- In$_2$Ga$_2$As$_3$Sb in P3m1: DFT-PBEsol (remark: without LO-TO splitting) highest zone-center phonon 245 cm⁻¹
- In$_4$P$_2$BiSb in P3m1: PET-OMat-S (machine-learned potential) shear modulus (Hill average) 17.28 GPa, Young's modulus (Hill average) 45.49 GPa, elastic constant C11 63.98 GPa, elastic constant C12 30.51 GPa, elastic constant C13 25.35 GPa, elastic constant C33 82.39 GPa
- AlB$_3$P$_2$Sb$_2$ in Cmm2: PET-OMAD-S (machine-learned potential) formation energy 0.2 eV per atom
- Zr2TiAu in P4/mmm, +1.6% biaxial strain in the (100) plane, other dimensions held: DFT-PBEsol (remark: without LO-TO splitting) highest zone-center phonon 227 cm⁻¹
- Mo$_2$TaW$_2$N$_5$ in P3m1: DFT-PBEsol volume 10 Å³ per atom
- SrCaRh$_2$Ge$_2$ in P4mm: DFT-r2SCAN volume 22 Å³ per atom
- Au$_2$ZrAl in P4/mmm: DFT-r2SCAN Drude plasma energy (mean over directions) 6.508 eV, Drude plasma energy (in the basal plane) 7.216 eV, Drude plasma energy (along c) 4.787 eV, resistivity times mean free path, ρλ (mean over directions) 8.740 10⁻¹⁶ Ω m², resistivity times mean free path, ρλ (in the basal plane) 7.048 10⁻¹⁶ Ω m², resistivity times mean free path, ρλ (along c) 16.81 10⁻¹⁶ Ω m²
- Hg$_7$S$_4$Se$_3$ in R3m: PET-OMat-S (machine-learned potential) elastic constant C44 13.52 GPa, Poisson's ratio (Hill average) 0.344, longitudinal speed of sound in a polycrystal 2.975 km/s, transverse speed of sound in a polycrystal 1.451 km/s, elastic Debye temperature 158.6 K
- ZrMo$_5$ in P4/mmm: DFT-r2SCAN volume 17 Å³ per atom
- HfTaCu in P4/nmm: DFT-PBEsol lowest optical phonon at the zone centre (negative if imaginary) 64.25 cm⁻¹
- SrCaMgPAs in Cmc2$_1$: DFT-HSE06 (remark: without LO-TO splitting) highest zone-center phonon 337 cm⁻¹
- TiCu5 in Cmmm, on the lattice of TiPt5: HISS calculated band gap 0.0 eV
- Na2HfBr2I4 in C2/m: DFT-PBEsol static dielectric constant 10
- Li4RaSb2 in R-3m, +0.5% biaxial strain in the (0001) plane: revTPSS calculated smallest direct gap 1.111 eV
- PbGeP2 in I-42d: MS0 volume 24 Å³ per atom
- In3GaAlN5 in R3m, +3% biaxial strain in the (10-10) plane: DFT (LDA) energy relative to the unstrained cell 20.60 meV/atom, mean in-plane stress, positive in tension 8.400 GPa
- titanium diselenide in P2$_1$/c: r2SCANh (remark: doubtful) calculated smallest direct gap 0.833 eV; vs expt.: TiSe2 (P-3c1): band gap 0.11 eV (film, 2 layers, 10 K, ARPES)
- Ca$_2$ZnO$_3$ in P$\bar{3}$m1: BEEF-vdW volume 13 Å³ per atom
- Zn$_2$Sc$_3$InO$_8$ in R$\bar{3}$m: WC electron effective mass 0.34 electron masses
- TiRuRhGe in F$\bar{4}$3m, same cell size and shape as MnRuRhGe: DFT-PBEsol lowest optical phonon at the zone centre (negative if imaginary) 136.6 cm⁻¹
- IrGe in P4/nmm: DFT-HSE06 formation energy -0.2 eV per atom; vs expt.: IrGe (Pnma): formation enthalpy -66.21 kJ/mol (direct synthesis calorimetry)
- BaSr$_2$V$_2$O$_8$ in R3m: revPBE0 highest zone-centre vibration of the computed cell 930.9 cm⁻¹
- Mg$_2$Zn$_5$S$_7$ in R3m: DFT-PBEsol formation energy -1.0 eV per atom
- BaMgAg$_2$V$_2$O$_8$ in P$\bar{3}$, +0.75% strain applied along the [1$\bar{1}$00] axis: DFT-HSE06 lattice constant a 5.546 Å, lattice constant c 7.247 Å, density 5.250 g/cm³, mean distance to the nearest neighbour 1.902 Å, shortest distance from V to its first shell of neighbours 1.661 Å, longest distance from V to its first shell of neighbours 1.719 Å